Calculated properties

Calculations on A15 V3Ir (space group Pm-3n) with DFT (r2SCAN) yield a compression modulus of 257 GPa.
With hybrid DFT (HSE06), we obtain for CaAl2Si2-type BaMg2As2 (space group P-3m1) a V/N of 27 Å^3/atom.
With DFT (r2SCAN), we obtain for Li2Ca2Ta3O10 (space group I4/mmm) a calculated density of 6.48 g cm⁻³, a ΔE vs. competing phases of 58 meV/atom, an atomisation energy per atom of 6.54 eV atom⁻¹ and a N(EF) of 0.15 per eV per atom.
With HSE06, with r2SCAN's spin-orbit correction, we obtain for HgTeO3 (mercury(II) tellurite) (space group P-1) a calculated band gap Eg in the photovoltaic cell of 3.52 eV.
Calculations on Nb3VO8 (space group Cm) with hybrid DFT (HSE06) yield a calculated band gap of 0.5 eV.
Calculations on Mn2CrSbO6 (space group P2_1/c) with r2SCAN+U yield a largest site-resolved magnetic moment of 4.21 Bohr magnetons, a magnetization of 0.00 T and a lowest energy among non-FM spin configurations, referenced to FM of -20 meV per magnetic atom. As measured, it has an ordered moment of 4.8 μB (for Mn, 2 K, neutron powder diffraction).
With PBEsol+DMFT at 600 K with a fixed double counting, paramagnetic, we obtain for V4GaC3 (space group P6_3/mmc) a paramagnetic DMFT band gap of 0.0 eV, a DMFT quasiparticle mass enhancement m*/mb of 1.21, a Sommerfeld constant per formula unit calculated within DMFT of 7.5 mJ/(mol K²), a maximum instantaneous local moment along a single axis (DMFT) of 1.78 Bohr magnetons and a largest dynamically screened local magnetic moment along a single axis in the paramagnetic phase (DMFT) of 0.11 Bohr magnetons.
With hybrid DFT (HSE06), we obtain for Li2MnSiS4 (space group I-4) a magnetization M of 0.0 μB/atom.